First-principles data

When a substitutional Si impurity at the Al site in theta-Al2O3 (energetically preferred configuration in each charge state) is calculated with DFT (r2SCAN) (remark: not checked against measurements), the lowest principal value of the force dipole tensor at defect charge q = +1, Fermi level at the top of the valence band (positive when it dilates the crystal) is -4.5 eV, the middle of the three eigenvalues of the elastic dipole P, charge state q = +1, Fermi level pinned at the VBM, P > 0 for expansion is -2.4 eV and the highest elastic dipole principal value for the defect with charge +1, Fermi level at the top of the valence band (expansion positive) is -0.6 eV.
We ran transition-state theory on rev-vdW-DF2//r2SCAN+rVV10 on (cyclopentadienyl)tris(dimethylamido)hafnium adsorbed on a full inhibitor layer of aniline (bound by aniline → C6H6N* + ½ H2; 1.9 per nm²) on bare Ru(0001) surface (A = 1.57 nm², P = 10 Pa) (remark: not checked against measurements; with estimated vibrations) and found that its log10 θ_mol,eq (fractional, non-reactive) at 250 °C is -7.1.
We ran scalar-relativistic CCSD(T) on the H + Ca system (two neutral atoms in free space) (head-on approach along the lowest potential curve found, at the stated c.m. energy) (remark: not checked against measurements) and found that its closest-approach distance at 1000 eV is 0.1343 angstrom and its closest-approach distance at 3000 eV is 0.0637 angstrom.
We ran HSE06 ΔSCF on an O atom (bonded to 1 Ga at 1.97 Å and 2 Hf at 2.05 to 2.08 Å; 0.6 Å into the amorphous HfO2 from the interface) in a stack of HfO2/GaAs(110) interface (remark: atoms' shifts narrowly missed their lab check; one small model of the interface) and found that its O 1s binding energy shift relative to the average inside the amorphous HfO2 is -0.16 eV.
When N on O's site in Si2N2O in Cmc21 (charge 0, spin 1/2, about Cs symmetry, nucleus: N with 3 Si at 1.72 Å, 2.65 Å from the atom with the most spin, mean of 2 alike) is calculated with hybrid DFT (HSE06), the ¹⁴N isotropic hyperfine coupling constant is 8.57 MHz, the axial part b of the ¹⁴N hyperfine interaction (A∥ = a_iso + 2b) is 2.96 MHz, the ¹⁴N NQCC is -1.93 MHz, the asymmetry of the EFG tensor is 0.07, the ∫(ρ↑ − ρ↓) dV over the atom's Voronoi cell is 0.051 electrons and the atomic s spin population ρ_s (PAW sphere) is 0.004 electrons.
When the gas-phase EI fragmentation IrH(PF3)4 + e⁻ → [Ir(PF3)4]⁺ + H + 2e⁻ is calculated with PBE0-D3(BJ)//ωB97X-D3(BJ) (remark: not checked against measurements), the thermochemical threshold at 0 K is 10.50 eV.
We ran PBE0-D3(BJ) on r2SCAN+rVV10 geometries on one triplet O2 molecule in amorphous carbon-doped silicon oxide (SiCOH) with a methyl/Si molar ratio of one third (represented by Si30C10O55H30) (at the critical doorway of a single cell, a ring made of 8 Si and 8 O, centred 1.38 Å from the nearest atom in the unperturbed glass structure, closest approach (O–H) of 2.36 Å) (remark: not checked against measurements; the glass is a bond-switching model; the search can miss sites where the gas takes an electron or reacts) and found that its E_TS − E_gas for permeation (TS: highest point of the easiest path through the glass, gas: free-gas reference state) is 0.61 eV and its migration barrier from the lowest-energy site to the highest saddle point on the most favorable path through the glass is 0.80 eV.
When the gas-phase reaction TaI5 + H2O → TaI4(OH) + HI is calculated with CCSD(T)//PBE0-D3(BJ) (remark: not checked against measurements; the barrier from the reactants' complex may be much higher), the enthalpy of activation, ΔH‡, at T = 298 K for a single step, with separated reactants as the zero of enthalpy is 18.7 kJ/mol.
When B on Ge's site next to a vacancy of Si in zinc-blende SiGe in F-43m (an ordered alloy, net spin 0 μB at charge +1 and 1 μB at charge 0) is calculated with HISS (remark: such values missed their lab check), the E_em for electron capture at q = +1 (vertical, if radiative) is 0.99 eV, the vertical photoionization energy for electron emission from charge state 0 is 1.25 eV, the vertical emission energy for radiative capture of a hole by the defect in charge state 0 is 0.10 eV and the E_abs for hole photoemission to the valence band from q = +1 (vertical) is 0.36 eV.
When β-Si3N4 is calculated with optB88-vdW//rev-vdW-DF2 (remark: not checked against measurements; has imaginary modes), the enthalpy of formation is -1.21 eV atom⁻¹. When Si3N4 (P63/m) is measured, the formation enthalpy is -828 kJ/mol, or -1.226 eV/atom (powder, 298.15 K, fluorine combustion calorimetry).
We ran r2SCAN+rVV10 on a substrate-free film of 6 cation layers cut parallel to (0001) from a wurtzite-type AlN crystal (P63mc) (OH⁻/H⁺ adsorbed on the positive/negative polar surface, 2 of each per 2×2 supercell of area 33 Å²) (remark: not checked against measurements; unsure, as the film's gap is nearly or fully closed in r2SCAN+rVV10; rough) and found that its E(triplet) − E(singlet) is 3.2 eV.
We ran harmonic transition-state theory on optB88-vdW//rev-vdW-DF2 on the reaction AlH3(N(CH3)3)* → AlH2(N(CH3)3)* + H* on Al-terminated RuAl(100) precovered with 22.3 Ru per nm² (supercell area of 1.07 nm²) (remark: the same calculation in rev-vdW-DF2 missed its lab check on clean surfaces' barriers; a bond is so stretched that an adsorbate may be little more than its pieces; the program warned about an electronic state; a pose with a barely broken bond is lower; an adsorbed state may be short-lived; it may split as it lands; the layer is metastable; may be too fast, as any rise to the separated fragments isn't counted) and found that its log10 of the rate constant of the forward reaction in s⁻¹ at 200 °C is 12.1, its log10 of the rate constant of the forward reaction in s⁻¹ at 300 °C is 12.3 and its log10 of the rate constant of the forward reaction in s⁻¹ at 400 °C is 12.5.
When the reaction Ir(MeCp)(cod)* → Ir(MeCp)* + cod* on Ir(111) (cod: 1,5-cyclooctadiene) is calculated with r2SCAN+rVV10//rev-vdW-DF2 (remark: the same calculation in rev-vdW-DF2 missed its lab check; DFT didn't follow the whole path), the forward barrier E_a,fwd, referenced to the adsorbed reactant is 1.67 eV and the E_a,app (from the gas-phase reactant) is 0.03 eV.
When interstitial Mg in 3C-SiC in F-43m (charge +2) is calculated with hybrid DFT (HSE06), the Mg-C bond length (4 nearest C atoms) is 1.94 angstrom, the spring constant along the Mg–C axis for each of the 4 nearest C atoms is 12.6 eV/Å², the Mg-Si bond length (6 nearest Si atoms) is 2.34 angstrom and the spring constant along the Mg–Si axis for each of the 6 nearest Si atoms is 9.5 eV/Å².
We ran r2SCAN + a Boltzmann size-effect model on Al1 Os1 in Pm-3m (monocrystalline with (001) top facet, current flow in the plane of that facet and normal to [100], zero surface specularity) (remark: not checked against measurements; its bulk resistivity comes from a calculation that missed its lab check) and found that its square-wire resistivity at 295 K and 5 nm linewidth is 13.8 uOhm cm, its square-wire resistivity at 295 K and 10 nm linewidth is 10.1 uOhm cm and its square-wire resistivity at 295 K and 20 nm linewidth is 8.17 uOhm cm.
We ran PBEsol at r2SCAN's lattice on the O-O pair (O_{i}–O_{i}) in alpha-quartz SiO2 in P3_221 (charge -2, C1 symmetry, local vibrational mode: the only one found about its light atoms, shared by the defect's O and O, in a phonon gap) (remark: its lab check passed, but had no case like this; further local modes may be missing) and found that its harmonic frequency ω is 917 cm⁻¹.
We ran PBE0-D3(BJ)//ωB97X-D3(BJ) on the EI fragmentation SrI + e⁻ → I⁺ + Sr + 2e⁻ in the gas phase (remark: not checked against measurements; the neutral has a lower form) and found that its thermochemical threshold at 0 K is 13.39 eV.
We ran scalar-relativistic LDA on the Cs + Au system (two neutral atoms in free space) (most stable electronic state found, E = 0 for the dissociated atoms) (remark: not checked against measurements) and found that its pair interaction energy at an interatomic distance of 1.5 Å is 37.71 eV, its pair interaction energy at an interatomic distance of 1.6 Å is 23.94 eV, its pair interaction energy at an interatomic distance of 1.8 Å is 8.729 eV, its pair interaction energy at an interatomic distance of 2 Å is 1.964 eV, its pair interaction energy at an interatomic distance of 2.2 Å is -1.090 eV and its pair interaction energy at an interatomic distance of 2.4 Å is -2.489 eV.
We ran DFT (r2SCAN) on a Zn atom (bonded to 5 O; 2.86 Å from the defect) at interstitial H (charge -1; as a hydroxyl; nearest metals Zn at 2.5 Å, Zn at 2.6 Å, In at 2.7 Å, In at 2.8 Å and Zn at 2.9 Å) in amorphous In-Ga-Zn oxide (In:Ga:Zn = 1:1:4) (remark: not checked against measurements; a learned potential made the glass; it may ionize in a larger cell; metals trap two of the electrons, and in HSE06 such forms are almost never as stable as charge +1; without the cell's charged background, about 0.2 eV higher per unit of positive charge; with the core hole its sign may differ) and found that its initial-state Zn 1s core-level shift (CLS) from the mean Zn binding energy in the defect-free film is -0.06 eV and its initial-state contribution to the Zn 1s binding energy shift, referenced to the same atom with no defect present is -0.08 eV.
When gas-phase Fe(CO)(NO) fragmentation yielding Fe(CO) and NO is calculated with r2SCAN-D4//ωB97X-D3(BJ) (remark: not checked against measurements; the double hybrid and the other functionals disagree; a ground state's spin is unsure), the BDE at 0 K is 2.80 eV.
When a short-circuited CoSi2(111)/ZnO(0001)/CoSi2(111) capacitor with a wurtzite film and Si-terminated electrodes (8 cation planes thick, fluorite-type CoSi2 strained to fit the film, abrupt single-domain model, planes counted from the interface that the polarization points away from) is calculated with r2SCAN+rVV10 (remark: not checked against measurements; an electrode reconstructed), the out-of-plane component of the cation–anion relative polar displacement for cation layer 7 is 0.64 angstrom and the out-of-plane component of the cation–anion relative polar displacement for cation layer 8 is 0.70 angstrom.
When the SiHF2(a) → SiHF(a) + F(a) step on the C49-TiSi2(021) slab terminated by Si (bulk cell with a < c < b) is calculated with harmonic transition-state theory on optB88-vdW//rev-vdW-DF2 (remark: the same calculation in rev-vdW-DF2 missed its lab check on barriers), the log10 of the rate constant of the forward reaction in s⁻¹ at 200 °C is 4.9, the log10 of the rate constant of the forward reaction in s⁻¹ at 300 °C is 6.3, the log10 of the rate constant of the forward reaction in s⁻¹ at 400 °C is 7.3 and the log10 of the site-normalized backward rate constant in s⁻¹ at unit coverages, 300 °C is 7.4.
When the aqueous cleavage of the Si-F bond of Si(OSiH3)3-F (a cluster model of fluorinated SiO2) by water (associative reaction in pure water with 3 more waters included explicitly) is calculated with DLPNO-CCSD(T)/CBS//B3LYP-D4 plus ωB97M-V/SMD solvation (remark: this method missed its lab check; the change with temperature is unreliable), the log10 of the reaction rate per bond in 1/s from the Eyring equation for pure water at 80 °C is -1.4 and the log10 of the reaction rate per bond in 1/s from the Eyring equation for pure water at 160 °C is -0.6.
When HCl adsorbed on bare Ge(111), with adatoms and rest atoms (2×2) (associative (non-dissociative) adsorption at 0.60 nm⁻²) is calculated with rev-vdW-DF2//r2SCAN+rVV10 (remark: the same calculation in r2SCAN+rVV10 missed its lab check), the adsorbate binding energy E_b (more negative = stronger binding) is -0.27 eV.